{"formula": "AlB2-type HfB₂", "xc": "DFT (PBEsol)", "ρ_ab (phonon-limited, 300 K) [μΩ-cm]": 4.456, "ρ_ph(300 K) along c [μΩ-cm]": 5.551, "electron-phonon coupling parameter": 0.124, "mean free path of electrons at 300 K [nm]": 48.64, "lab value": "resistivity 11 μΩ cm, resistivity 9 μΩ cm (hexagonal)"}
{"formula": "hcp Sc", "sg": "P63/mmc", "xc": "DFT (r2SCAN)", "ρ_ab (phonon-limited, 300 K) [μΩ-cm]": 84.06, "ρ_ph(300 K) along c [μΩ-cm]": 34.69, "electron-phonon coupling parameter": 0.628, "mean free path of electrons at 300 K [nm]": 1.879, "lab value": "resistivity 70.9 μΩ cm (in the basal plane, 295 K, handbook value), resistivity 26.9 μΩ cm (α, single crystal, along c, 298 K)"}
{"formula": "Pd₂AgSn intermetallic", "sg": "P-6m2, no. 187", "case": "on the lattice of Au2AgSn", "xc": "DFT (PBEsol)", "ρ_ab (phonon-limited, 300 K) [μΩ-cm]": 10.25, "ρ_ph(300 K) along c [μΩ-cm]": 17.03, "electron-phonon coupling parameter": 0.289, "mean free path of electrons at 300 K [nm]": 12.60}
{"formula": "rock-salt LuS", "sg": "Fm-3m, no. 225", "case": "+0.75% biaxial strain in the (001) plane", "xc": "DFT (r2SCAN)", "ρ_ab (phonon-limited, 300 K) [μΩ-cm]": 32.58, "ρ_ph(300 K) along c [μΩ-cm]": 29.06, "electron-phonon coupling parameter": 1.001, "mean free path of electrons at 300 K [nm]": 3.104}
{"formula": "lanthanum boride (LaB₆)", "sg": "Pm-3m, no. 221", "case": "+1% uniaxial strain along [001]", "xc": "DFT (PBEsol)", "ρ_ab (phonon-limited, 300 K) [μΩ-cm]": 7.324, "ρ_ph(300 K) along c [μΩ-cm]": 7.321, "electron-phonon coupling parameter": 0.218, "mean free path of electrons at 300 K [nm]": 22.91, "lab value": "unstrained LaB6 (Pm-3m): resistivity 15 μΩ cm (300 K), electron–phonon coupling constant 0.33 (by McMillan's formula, from superconducting transition temperature)"}
{"formula": "W₂NbCN₂", "sg": "P3m1, no. 156", "xc": "DFT (r2SCAN)", "ρ_ab (phonon-limited, 300 K) [μΩ-cm]": 30.17, "ρ_ph(300 K) along c [μΩ-cm]": 40.44, "electron-phonon coupling parameter": 0.701, "mean free path of electrons at 300 K [nm]": 4.943}
{"formula": "bcc Rb", "case": "+0.8% biaxial strain in the (111) plane", "xc": "DFT (r2SCAN)", "ρ_ab (phonon-limited, 300 K) [μΩ-cm]": 5.434, "ρ_ph(300 K) along c [μΩ-cm]": 5.255, "electron-phonon coupling parameter": 0.103, "mean free path of electrons at 300 K [nm]": 49.85, "lab value": "unstrained Rb (bcc, Im-3m): resistivity 12.1 μΩ cm, resistivity 12.5 μΩ cm (293 K)"}
{"formula": "LaRhSi3", "sg": "I4mm", "xc": "DFT (PBEsol)", "ρ_ab (phonon-limited, 300 K) [μΩ-cm]": 26.39, "ρ_ph(300 K) along c [μΩ-cm]": 31.26, "electron-phonon coupling parameter": 0.448, "mean free path of electrons at 300 K [nm]": 6.843, "lab value": "electron–phonon coupling constant 0.5 (BaNiSn3 type, by McMillan's formula)"}
{"formula": "Ta₂GaC MAX phase", "xc": "DFT (PBEsol)", "ρ_ab (phonon-limited, 300 K) [μΩ-cm]": 13.93, "ρ_ph(300 K) along c [μΩ-cm]": 43.01, "electron-phonon coupling parameter": 0.394, "mean free path of electrons at 300 K [nm]": 7.814}
{"formula": "TaMoCO", "sg": "P3m1, no. 156", "case": "on the lattice of TaMoCN", "xc": "DFT (PBEsol)", "ρ_ab (phonon-limited, 300 K) [μΩ-cm]": 51.34, "ρ_ph(300 K) along c [μΩ-cm]": 153.4, "electron-phonon coupling parameter": 1.568, "mean free path of electrons at 300 K [nm]": 1.635}
{"formula": "In₂Ni intermetallic", "sg": "I4/mcm, no. 140", "case": "on the lattice of Zr2Ni", "xc": "DFT (PBEsol)", "ρ_ab (phonon-limited, 300 K) [μΩ-cm]": 7.371, "ρ_ph(300 K) along c [μΩ-cm]": 12.13, "electron-phonon coupling parameter": 0.344, "mean free path of electrons at 300 K [nm]": 12.69}
{"formula": "Ti₂Ga intermetallic", "sg": "P6₃/mmc, no. 194", "case": "-4.5% biaxial strain in the (0001) plane, other dimensions held", "xc": "DFT (PBEsol)", "ρ_ab (phonon-limited, 300 K) [μΩ-cm]": 50.56, "ρ_ph(300 K) along c [μΩ-cm]": 30.46, "electron-phonon coupling parameter": 0.485, "mean free path of electrons at 300 K [nm]": 2.805}
{"formula": "hexagonal WC", "sg": "P-6m2", "xc": "DFT (r2SCAN)", "ρ_ab (phonon-limited, 300 K) [μΩ-cm]": 12.98, "ρ_ph(300 K) along c [μΩ-cm]": 12.62, "electron-phonon coupling parameter": 0.159, "mean free path of electrons at 300 K [nm]": 25.09, "lab value": "resistivity 19.2 μΩ cm (printed as conductivity), resistivity 19.2 μΩ cm (WC type)"}
{"formula": "BV₂", "sg": "P-3m1, no. 164", "case": "on the lattice of CV2", "xc": "DFT (PBEsol)", "ρ_ab (phonon-limited, 300 K) [μΩ-cm]": 17.29, "ρ_ph(300 K) along c [μΩ-cm]": 38.19, "electron-phonon coupling parameter": 0.466, "mean free path of electrons at 300 K [nm]": 4.227}
{"formula": "Al", "sg": "Fm-3m", "case": "-1% uniaxial strain along [001]", "xc": "DFT (PBEsol)", "ρ_ab (phonon-limited, 300 K) [μΩ-cm]": 2.298, "ρ_ph(300 K) along c [μΩ-cm]": 2.320, "electron-phonon coupling parameter": 0.402, "mean free path of electrons at 300 K [nm]": 23.42, "lab value": "unstrained Al (Fm-3m): resistivity 2.7 μΩ cm, electron–phonon coupling constant 0.4 (approximate); unstrained Al (fcc, Fm-3m): resistivity 2.7 μΩ cm (298 K)"}
{"formula": "D022 NbGa₃", "case": "+0.75% biaxial strain in the (001) plane", "xc": "DFT (PBEsol)", "ρ_ab (phonon-limited, 300 K) [μΩ-cm]": 24.73, "ρ_ph(300 K) along c [μΩ-cm]": 24.65, "electron-phonon coupling parameter": 0.120, "mean free path of electrons at 300 K [nm]": 24.13}